- CaTlSCl (R3m): optB88-vdW V/N 28.3 Å^3/atom
- Y4MnRe5Ni2Si8 (I-42m): DFT-r2SCAN V/N 16.4 Å^3/atom
- Zn₂PAt (I-42d): DFT-r2SCAN V/N 26.7 Å^3/atom
- monoclinic wolframite-type copper tungstate: DFT-r2SCAN (remark: not the ground state) V/N 10.9 Å^3/atom [measured: CuWO4 (P-1): volume 11.02 Å³/atom (diffraction)]